Computed values

Task: estimate the r2SCAN meta-GGA result for AgTlMnTe2 (F222) (at 2 GPa).
Answer: volume 27.5 Å³/atom

Task: estimate the GGA-PBEsol result for Ga2In3Sb4As (I-4m2).
Answer: volume 30.9 Å³/atom

Q: What does DFT-LDA give for AlB2-type MoB2 ([1-100] axis strained uniaxially by -0.5%)?
A: The volume is 8.4 Å³/atom.
Experimentally, unstrained MoB2 (P6/mmm) has a volume of 8.27 Å³/atom (diffraction).

Task: estimate the MS1 result for AlB3N4 (Amm2).
Answer: volume 7.3 Å³/atom

Q: What does CHGNet 0.3.0 (machine-learned potential) give for vacancy-ordered double perovskite PtRb2Cl6 (Fm-3m) (+1% isotropic strain within the (001) plane)?
A: The volume is 29.5 Å³/atom.
Experiment gives unstrained PtRb2Cl6 (Fm-3m) a volume of 26.81 Å³/atom (diffraction).

Q: What does PET-OMat-S (machine-learned potential) give for SrAu2B2 (strontium gold boride) (Fddd) (remark: doubtful: it relaxed to a cell whose proportions differ from the given one's by over 8%)?
A: The volume is 17.3 Å³/atom.

Task: estimate the r2SCAN meta-GGA result for Ni2Cu7 intermetallic (Immm).
Answer: volume 11.2 Å³/atom

Task: estimate the r2SCAN meta-GGA result for Ag9Cu3Sn4 (Pm) (-1.5% biaxial strain in the (010) plane).
Answer: volume 17.4 Å³/atom